Computed values

Formula, Symmetry, Case, Functional, Remark, Result, experiment
(110)-oriented ZrHfN2 surface, "P4/mmm, no. 123", film thickness 11.3 Å, DFT-PBEsol, -, surface energy 1.66 J/m2, -
GaAlSb2, "Cm, no. 8", -, DFT-PBEsol, "doubtful: the cells may differ in a second way, such as a distortion that only some of them made, so their differences needn't come from the stated change", density of states within about 0.4 eV of the Fermi level 0.374 states/eV per atom, -
AlIn2GaAs2Sb2, "Pmm2, no. 25", "neutral aluminum antisite on the indium site, 32-atom cell, μ_i = μ_i(pure element)", DFT-PBEsol, -, formation energy -0.25 eV, -
TaW2MoSe8, "Pmm2, no. 25", "neutral tungsten antisite on the selenium site (site 1 of 4), 24-atom cell, μ_i = μ_i(pure element)", r2SCAN+rVV10, -, formation energy 4.58 eV, -
ZrSn3S8, "C2/m, no. 12", -, DFT (LDA), doubtful: it includes the strain energy of another functional's geometry, formation energy -0.77 eV/atom, -
baddeleyite-type hafnium(IV) oxide, -, -, MACE-MPA-0 (machine-learned potential), -, volume 11.8 Å³/atom, volume = 11.53 Å³/atom (diffraction)
KMo3S3, "P63/m, no. 176", "substitutional niobium on the molybdenum site, on 1 of 12 sublattice sites", PET-OMat-S (machine-learned potential), -, substitution energy -0.27 eV, -
(010)-oriented Mg2Be4P3N surface, "Cm, no. 8", film thickness 7.0 Å, DFT-PBEsol, -, ionization energy 4.86 eV, -